Simulation summary

Within TM, rubidium hexafluorobromate [R-3m] (+3% biaxial strain in the (10-10) plane, other dimensions held) is found to have a calculated lowest direct bandgap of 3.828 eV.
Ga2Mg3O6 [R3m] (-0.8% biaxial strain in the (0001) plane) was studied in DFT (PBEsol), where its calculated lowest direct bandgap equals 2.700 eV.
Within RS-DDH, CuCsC2 [P42/mmc] is found to have a calculated lowest direct bandgap of 3.921 eV.
GaIn3Se3S [Cm] (+0.5% uniaxial strain along [001]) was studied in HSE06+D3(BJ), where its calculated lowest direct bandgap equals 1.314 eV, its strain energy E_s equals 0.148 meV/atom and its axial stress under uniaxial loading (tensile positive) equals 0.361 GPa.
CuLi2P [F-43m] was studied in BLYP, where its calculated lowest direct bandgap equals 0.916 eV.
GaAl2YN4 [Pm] was studied in hybrid DFT (HSE06), where its calculated lowest direct bandgap equals 3.915 eV.
Within DD-PBE0, Cu2InAlO4 [P2/m] is found to have a calculated lowest direct bandgap of 2.918 eV.
Sn2Pb3S4Se [R3m] (+1.6% biaxial strain in the (0001) plane) was studied in HISS, where its calculated lowest direct bandgap equals 0.558 eV.
Within DD-r2SCANH, ZnCa3O4 [Pm] is found to have a calculated lowest direct bandgap of 4.803 eV.
Al3GaInN5 [Imm2] was studied in DFT (r2SCAN), where its calculated lowest direct bandgap equals 2.442 eV.
yttrium oxyfluoride [P21/c] was studied in DD-RSH-CAM+SOC, where its calculated lowest direct bandgap equals 8.818 eV. Measurements on YOF (R-3m) find a band gap of 7.2 eV (powder).
Within hybrid DFT (HSE06), SnSr4Te5 [I4/mmm] (-0.75% uniaxial strain along [001]) is found to have a calculated lowest direct bandgap of 1.220 eV.
Within DFT (PBEsol), Pb3S2Se [P-3m1] is found to have a calculated lowest direct bandgap of 0.181 eV.
scheelite lanthanum niobate (-3% uniaxial strain along [001]) was studied in GW (G₀W₀@HSE06), where its calculated lowest direct bandgap equals 6.407 eV. When LaNbO4 (C2/c) is measured, the optical gap is 4.35 eV (from a fit that allows for excitons, at an unstated temperature, by diffuse reflectance, on a powder).
AlZnSbTe [R3m] was studied in DFT (r2SCAN), where its calculated lowest direct bandgap equals 1.613 eV.
Within B3PW91, HgSr2O2Cl2 [C2/m] (-1% biaxial strain in the (001) plane) is found to have a calculated lowest direct bandgap of 5.694 eV.
Within M06-SX, BSi2P [I-42d] (at 4 GPa) is found to have a calculated lowest direct bandgap of 0.832 eV.
Within HISS, Ga2PAs [P3m1] is found to have a calculated lowest direct bandgap of 1.985 eV. Measurements on GaP0.5As0.5 (alloy, F-43m) find a smallest direct gap of 2.04 eV (polycrystal, 1e+17 carriers per cm³, 300 K, electroreflectance).
Within DFT (PBEsol), CdPb2S3 [Immm] (+4.5% biaxial strain in the (001) plane) is found to have a calculated lowest direct bandgap of 1.020 eV.
Within GW (G₀W₀@r2SCAN), CuYSe2 [P2/m] is found to have a calculated lowest direct bandgap of 1.789 eV.
ZnS [P63mc] (-0.5% uniaxial strain along [1-100]) was studied in hybrid DFT (HSE06), where its calculated lowest direct bandgap equals 3.275 eV, its strain energy E_s equals 0.151 meV/atom and its axial stress under uniaxial loading (tensile positive) equals -0.490 GPa. Measurements on unstrained ZnS (β, F-43m) find a band gap of 3.6 eV (0 K).
Within hybrid DFT (HSE06), hafnia [Pca21] (-4.5% uniaxial strain along [001], other dimensions held) is found to have a calculated lowest direct bandgap of 6.199 eV. Experiment gives unstrained HfO2 (monoclinic, P21/c) a smallest direct gap of 5.61 eV (powder, 300 K, diffuse reflectance).
Al4P3As [I-42m] was studied in DD-r2SCANH, where its calculated lowest direct bandgap equals 2.416 eV.
Within rMGGAC, AgSrO2 [C2/m] (+2.4% uniaxial strain along [001], other dimensions held) is found to have a calculated lowest direct bandgap of 0.942 eV.